Simulation summary

We ran r2SCAN meta-GGA on hexagonal ZnHf4C2S (space group P-6m2, hexagonal) and found that its N(E) within ~0.2 eV of EF is 0.429 states/eV per atom.
When triclinic In2Au2TeSe3 (space group P1, triclinic) is calculated with DFT (PBEsol), the bulk modulus B is 23 GPa.
We ran HSE06 hybrid DFT on rhombohedral GaInN2 (space group R3m, rhombohedral) (biaxial ε∥ = +1%, (0001) plane) and found that its calculated smallest direct gap is 1.223 eV. As measured, In0.5Ga0.5N (alloy, wurtzite, P63mc) has a band gap of 1.75 eV (film, 295 K, optical absorption).
We ran HSE06 hybrid DFT on orthorhombic PtIrMo4Nb2 (space group Pmmm, orthorhombic) and found that its N(E) within ~0.2 eV of EF is 0.914 states/eV per atom.
We ran r2SCAN meta-GGA on monoclinic Si4GeSn3 (space group P2, monoclinic) (uniaxial [001] strain of +2.4%) and found that its N(E) within ~0.2 eV of EF is 0.017 states/eV per atom, its strain energy Es is 3.897 meV/atom and its σ_uniaxial (tensile > 0) is 2.072 GPa.
We ran MGGAC on rhombohedral Zn2Hg2MgTe5 (space group R3m, rhombohedral) (in the CdHg2Zn2Te5 lattice) and found that its calculated smallest direct gap is 1.496 eV.
When monoclinic InB3As4 (space group Cm, monoclinic) is calculated with MACE-MPA-0 (machine-learned potential), the heat of formation is 0.20 eV atom⁻¹.
When tetragonal barium oxide (space group P4_2/mnm, tetragonal) is calculated with G0W0+BSE, the n(589 nm) with excitonic effects is 1.977. Experiment gives BaO (rock-salt, Fm-3m) a refractive index of 1.98 (at 589 nm).